According to LDA, tetragonal AlF4Tl in P4/mmm (+3% uniaxial strain along [001]) has a volume of 13.6 Å³/atom. When unstrained AlF4Tl (P4/mmm) is measured, the volume is 13.87 Å³/atom (diffraction).
At the rev-vdW-DF2 level, hexagonal BInN2 in P-62m shows a volume of 12.4 Å³/atom.
At the GGA-PBE level, NiFe5Pt2 in Cmmm shows a volume of 12.9 Å³/atom.
According to GGA-PBEsol, orthorhombic ordered Ba0.5Sr0.5ZrO3 in Imm2 (-3% biaxial strain in the (010) plane) has a volume of 13.6 Å³/atom.
At the SevenNet-l3i5 (machine-learned potential) level, rhombohedral As2GeZn in R3m shows a volume of 23.8 Å³/atom. Measurements on As2GeZn (I-42d) find a volume of 22.40 Å³/atom (diffraction).
According to GGA-PBEsol, double perovskite Cs2AgInF6 in Fm-3m (+1.5% uniaxial strain along [001]) has a volume of 18.4 Å³/atom.
At the PW91 level, cubic Ga3Te in Fm-3m shows a volume of 23.4 Å³/atom.
According to GGA-PBEsol, hexagonal AgHgIn6 in P-6m2 (-1.5% biaxial strain in the (0001) plane) has a volume of 23.5 Å³/atom.
According to r²SCAN, HfRhGe in P-62m (-1.5% biaxial strain in the (10-10) plane) has a volume of 16.0 Å³/atom.
According to GGA-PBEsol, rhombohedral BiSe3 in R3m has a volume of 24.7 Å³/atom.
According to GGA-PBEsol, tetragonal HfO6Sn3 in P4/mmm (at 6 GPa) has a volume of 13.2 Å³/atom.
At the PBE+D3(BJ) level, orthorhombic CaH2 shows a volume of 11.3 Å³/atom. As measured, CaH2 (Pnma) has a volume of 11.98 Å³/atom (diffraction).